Computed values

| formula | space group | system | theory | result | experimental value |
|---|---|---|---|---|---|
| Ca3Cu2Zn2P4 | P-3m1 | - | DFT (r2SCAN) | theoretical density 4.07 g cm⁻³; formation energy with respect to competing phases 0 meV per atom; cohesive energy Ec 3.71 eV per atom | - |
| SnTlI3 | #63 | - | r2SCAN+rVV10 | formation energy from the elements -0.61 eV per atom | - |
| Mo4KS8 | #2 | - | r2SCAN+rVV10 | mean atomic volume 22.3 Å³ per atom | - |
| TlLiI | #129 | wavelength: 633, thickness: 10 | r2SCAN, for the best-conducting or the mean polarisation | first plasmon energy Ep (best-conducting or mean polarisation) 2.30 eV | - |
| Ca3O2 | #164 | - | r2SCAN+rVV10 | plasmonic quality factor −ε1/ε2 at 633 nm 0.00; optical reflectivity at a wavelength of 633 nm 29 %; luminous transmittance in daylight (10 nm film) 84 %; variation of reflectance R with polarisation at 633 nm 12 points | - |
| Y3Ru4Zn7 | Immm | - | DFT (r2SCAN) | mean atomic volume 17.5 Å³ per atom | - |
| MgSr2P2 | #36 | - | r2SCAN+rVV10 | theoretical density 3.26 g cm⁻³; formation energy with respect to competing phases -26 meV per atom; cohesive energy Ec 3.80 eV per atom | - |
| AlC2N3 | Ama2 | - | rev-vdW-DF2 | mean atomic volume 11.6 Å³ per atom | - |
| GaLaBa2O5 | #40 | - | DFT (r2SCAN) | theoretical density 6.39 g cm⁻³; formation energy with respect to competing phases -18 meV per atom; cohesive energy Ec 5.75 eV per atom | - |
| Hf3AsSe3 | P63/m | - | DFT (r2SCAN) | magnetic moment per atom 0.00 μ_B/atom | - |
| OsNiLa2Si6 | #38 | - | r2SCAN with spin-orbit coupling | mean spin-splitting energy ⟨ΔE⟩ at EF (r²SCAN) 58 meV | - |
| InHgY3Cl12 | #8 | - | an independent-particle absorption spectrum (r2SCAN+rVV10, shifted to HSE06's gap) | birefringence Δn at 589 nm 0.151; index of refraction at 589 nm 1.88; computed absorption onset relative to the band gap 1.98 eV | - |
| InOI | #59 | - | DFT (r2SCAN) | magnetic moment per atom 0.00 μ_B/atom | - |
| Cd2CuCsTe3 | #40 | compare: mixture | LDA against the same mixture relaxed again | formation energy with respect to competing phases (LDA) 63 meV per atom | - |
| ZnSrOTe | #160 | - | DFT (r2SCAN) | mean atomic volume 23.4 Å³ per atom | - |
| rhombohedral Bi2Te3 | - | - | hybrid DFT (HSE06) | computed electronic band gap 0.86 eV | band gap 0.13 eV (rhombohedral tetradymite, earlier experiments) |
| chalcopyrite CuBSe2 | I-42d | temperature: 600, doping: 20 | DFT (r2SCAN) | PF(best axis)/PF(polycrystal) for hole doping 1.06 | - |
| CdAgLaAs2 | #156 | - | r2SCAN+rVV10 | static relative permittivity 24.8 | - |
| HgCa3Ge | #129 | - | DFT (r2SCAN) | charge-current spin polarization Pj (majority spin positive) -4 %; minimum plasma energy ħω_p over all directions 2.27 eV; highest Drude plasma frequency along any direction 3.90 eV; resistivity × mean free path (ρλ) 22.9 10⁻¹⁶ Ω m²; ρλ along the best axis 18.8 10⁻¹⁶ Ω m²; highest ρλ among the transport axes 39.9 10⁻¹⁶ Ω m² | - |
| GaInZn3S5 | #160 | - | r2SCAN+rVV10, from the elastic constants | longitudinal sound velocity vl (polycrystalline average) 4.81 km/s; shear-wave speed in the polycrystal 2.39 km/s; ΘD (elastic) 292 K | - |
| SrNi9P5 | P63/mmc | - | DFT (r2SCAN) | magnetic moment per atom 0.00 μ_B/atom | - |
| Mo2B7 | P-3m1 | - | time-dependent r2SCAN | position of the main maximum of −Im(1/ε) in TD-DFT 25.7 eV | - |
| B1 YTe | - | - | DFT (r2SCAN) | theoretical density 6.14 g cm⁻³; cohesive energy Ec 4.71 eV per atom; total DOS at the Fermi energy 0.573 per eV per atom | - |
| SnPbLi2 | #139 | - | phonons alone in r2SCAN, at 300 K | mean free path of conduction electrons at 300 K with the r2SCAN meta-GGA 9.1 nm | - |
| Ta2CaO6 | #162 | - | DFT (r2SCAN) | high-frequency relative permittivity 3.97; lowest optical phonon frequency at Γ -30 cm⁻¹; wavenumber of the highest vibrational mode at the Brillouin zone center with TO–LO splitting 760 cm⁻¹ | - |
| double perovskite NbYSr2O6 | - | - | r2SCAN, of the electrons alone, at long wavelengths | refractive index n 2.057; n_max − n_min 0.010 | - |
| Hg7Br4 | #12 | - | r2SCAN+D4, averaged at 300 K | avg. mh* 0.40 m_e | - |
| AlAsSe3 | #36 | - | a fit to the RPA's screening (on r2SCAN's bands) | inverse screening length 1.18 Å⁻¹ | - |
| Ru4WB7 | #187 | - | DFT (r2SCAN) | mean atomic volume 9.6 Å³ per atom | - |
| Ir5Mg2B2As | #127 | - | DFT (r2SCAN) | charge-current spin polarization Pj (majority spin positive) 0.0 % | - |
| NbOI2 | #5 | - | hybrid DFT (HSE06) | computed direct band gap 1.76 eV | - |
| PdMgCa | #189 | - | DFT-PBEsol | phonon contribution to the resistivity at T = 300 K along the best-conducting axis 8.54 μΩ·cm; resistivity anisotropy ρ_max/ρ_min 1.10; electron-phonon resistivity at 77 K in the Ziman approximation 1.49 μΩ·cm; phonon-limited temperature coefficient of resistivity α (300 K) 0.36 % per K; Drude relaxation time at 300 K 29.9 fs; Drude plasma frequency ωp from PBEsol 4.31 eV | - |